DFT results

crystal	space group	theory	result	observed
Mn₂CoGe₂	Pmma, orthorhombic	r2SCAN	magnetic moment 1.53 μB/atom	-
Ir2RuSi	I4/mcm	r2SCAN	formation energy -0.30 eV/atom	-
Lu₄CuFe₂O₁₂	C2, monoclinic	r²SCAN+U	largest atomic moment 4.04 μB; magnetisation 0.00 T; lead of parallel spins over the best other order -20 meV per magnetic atom	-
LaTaO₄	I4₁/a, tetragonal	PBE	volume 14.4 Å³/atom	LaTaO4 (Cmc21): volume 13.63 Å³/atom (diffraction)
Ag₃U₄O₁₃	Amm2, orthorhombic	r²SCAN+U	formation energy -2.50 eV/atom	-
K₂AgFeF₆	Fm-3m, cubic	r2SCAN	volume 15.7 Å³/atom	-
NaMn₂CuP₂	I4mm, tetragonal	r2SCAN	volume 19.6 Å³/atom	-
Ba₂HgSn	Fm-3m, cubic	r2SCAN	density 6.55 g/cm³; energy above competing phases -32 meV/atom; cohesive energy 2.70 eV/atom	-
AlBAs₂	I-42d, tetragonal	HSE06	calculated band gap 1.43 eV	-
Eu3Ga4Si2	P-62m	r2SCAN	largest atomic moment 6.81 μB; magnetisation 0.40 T; size of the spin polarisation at Fermi level 9 %; lead of parallel spins over the best other order -3 meV per magnetic atom	-
Pb2HgCl6	Pmc21	r²SCAN+rVV10	volume 24.0 Å³/atom	-
RbFe2S3	Cmcm	r²SCAN+rVV10	largest atomic moment 3.06 μB; magnetisation 0.00 T; lead of parallel spins over the best other order -528 meV per magnetic atom	-
Hf₂NbRe₃	Amm2, orthorhombic	r2SCAN	formation energy -0.38 eV/atom	-
GdBiF₆	P2₁/m, monoclinic	r2SCAN	calculated band gap 5.53 eV	-
BaUN₃	Pm-3m, cubic	PBE	volume 16.4 Å³/atom	-
PtPoO₄	P2₁/c, monoclinic	r²SCAN+rVV10	volume 12.6 Å³/atom	-